Calculations on orthorhombic Ti4GeN2O in Amm2, no. 38 with DFT (LDA) yield a D(E) averaged from about 0.4 eV below to about 0.4 eV above EF of 0.502 states/eV per atom.

With r²SCAN+rVV10, we obtain for a Na_Ni center in tetragonal dinickel boride in I4/mcm, no. 140 (1 in 16) a substitution energy of 2.9 eV.

With LDA (VWN), we obtain for a Cd_Pb center in orthorhombic lead dioxide in Pnma, no. 62 (25% Cd) a D(E) averaged from about 0.4 eV below to about 0.4 eV above EF of 0.821 states/eV per atom.

Calculations on a Bi_Te center (next to 1 Cd and 3 Mg) in trigonal Mg3Cd3S4Te2 in P3m1, no. 156 (1 in 8) with DFT-PBEsol yield a substitution energy of 2.1 eV.

Calculations on MgPbP2 in I-42d with r²SCAN+D3(BJ) yield an average volume per atom of 26 Å3/atom.

Calculations on the (0001) surface plane of hexagonal magnesium boron nitride in P6_3/m, no. 176 (4.5 Å film) with DFT (r2SCAN) yield an ionization potential (IP) of 5.0 eV.

Calculations on CsRbNaAs in P63mc with DFT (r2SCAN) yield an electron effective mass m* of 0.16 m_0.

With r²SCAN+SOC, we obtain for monoclinic Ti4V2PdAu in Pm, no. 6 a D(E) averaged from about 0.4 eV below to about 0.4 eV above EF of 0.937 states/eV per atom.

Calculations on the (010) surface of GaAlBAs3 in Cm (5.6 Å film) with DFT (r2SCAN) yield an ionization potential (IP) of 5.4 eV.

Calculations on a neutral V_N center (site 2 of 3) in orthorhombic Hf4Zr2C3N3 in Pmm2, no. 25 (24-atom cell) with r²SCAN+SOC yield a D(E) averaged from about 0.4 eV below to about 0.4 eV above EF of 0.252 states/eV per atom.

With r²SCAN+SOC, we obtain for a neutral V_Sn center in tetragonal Nb2CuSn in P4/mmm, no. 123 (32-atom cell) a D(E) averaged from about 0.4 eV below to about 0.4 eV above EF of 0.546 states/eV per atom.

Calculations on the (001) surface plane of orthorhombic YNi2Zn in Pmma, no. 51 (19.6 Å film) with DFT (LDA) yield a D(E) averaged from about 0.2 eV below to about 0.2 eV above EF of 0.654 states/eV per atom.

With DFT (r2SCAN), we obtain for the (101) surface of Tl2MnCl2Br4 in I4/mmm (22.8 Å film) a highest spin moment of any atom of 3.093 μB.

Calculations on a neutral V_S center in cubic Hg3ZnS4 in P-43m, no. 215 (32-atom cell) with MVS yield a computed largest gap near EF of 1.954 eV and a computed highest occupied to lowest unoccupied eigenvalue gap of 1.954 eV.

With MACE-MPA-0 (machine-learned potential), we obtain for the (110) surface of MgSc2Mn in P4/mmm (8.9 Å film) a surface energy of 1.0 J m-2.

Calculations on L21 NbCo2Al with PBEsol+DMFT yield a maximum long-time d-shell magnetic moment in the paramagnetic phase of 0.570 μB and a highest instantaneous on-site magnetic moment of the d electrons of 1.708 μB.

With DFT (r2SCAN), we obtain for the (100) surface plane of orthorhombic iron monoboride in Cmcm, no. 63 (4.2 Å film) a net spin moment of 1.0 μB per atom.

With DFT (r2SCAN), we obtain for Hf4Fe in I4/m an average volume per atom of 20 Å3/atom.

With DFT (r2SCAN), we obtain for the (100) surface plane of orthorhombic nickel monosilicide in Pmmn, no. 59 (5.9 Å film) a D(E) averaged from about 0.2 eV below to about 0.2 eV above EF of 0.347 states/eV per atom.

Calculations on the (101) surface plane of α-tellurium dioxide (8.1 Å film) with hybrid DFT (HSE06) yield a computed smallest direct gap of 3.436 eV. Experimentally, bulk TeO2 (alpha-TeO2 (paratellurite), P41212) has a smallest direct gap of 3.79 eV (powder, diffuse reflectance spectroscopy).

Calculations on Zr3VTe8 in R-3m with r²SCAN+D3(BJ) yield a formation enthalpy of -0.9 eV per atom.

With OFR2, we obtain for triclinic InGaB2As3Sb in P1, no. 1 a D(E) averaged from about 0.4 eV below to about 0.4 eV above EF of 0.109 states/eV per atom.

With HSE06+D3, we obtain for a sheet of Bi2Se2Te in R3m (2 layers) a computed smallest direct gap of 0.887 eV. As measured, bulk Bi2Se2Te (alloy, R-3m) has a band gap of 0.25 eV (ARPES at 10-80 K).

With HSEsol, we obtain for the (101) surface plane of tetragonal YMn2Ga4 in I4/mmm, no. 139 (12.1 Å film) a D(E) averaged from about 0.2 eV below to about 0.2 eV above EF of 0.360 states/eV per atom, a spin polarization near EF of -34.99 % and a highest spin moment of any atom of 4.390 μB.

With DFT (r2SCAN), we obtain for the (010) surface of LaBiO2Se in P21/m (8.1 Å film) a surface energy of 0.6 J m-2.

Calculations on Co3SiGe3 in Cm with DFT (LDA) (remark: doubtful: it includes the strain energy of another functional's geometry) yield an enthalpy of mixing ΔH_mix from the C2/m end members Co3Ge4 and Co3Si4 of 6.632 meV per atom.

Calculations on La2Y2Ge2O in I4/mmm with DFT-PBEsol yield an average volume per atom of 24 Å3/atom.

With optB86b-vdW, we obtain for a nanosheet of tetragonal ThNAt in P4/nmm, no. 129 (1 layer) an ionization potential (IP) of 5.8 eV.

With r²SCAN+rVV10, we obtain for cubic ScPt4Au in F-43m, no. 216 a formation enthalpy of -0.6 eV per atom.

With DFT (r2SCAN), we obtain for a neutral Se vacancy (next to 3 Hg and 1 Mg) in Mg2HgZn2Se5 in Cm (30-atom cell, from the pure elements) an E_f of 1.8 eV.

With SevenNet-0 (machine-learned potential), we obtain for Ba3IrO7 in P4/mbm an average volume per atom of 16 Å3/atom.

Calculations on the (100) surface plane of monoclinic Fe10Si in C2/m, no. 12 (5.0 Å film) with DFT-PBEsol yield an electron work function of 4.2 eV.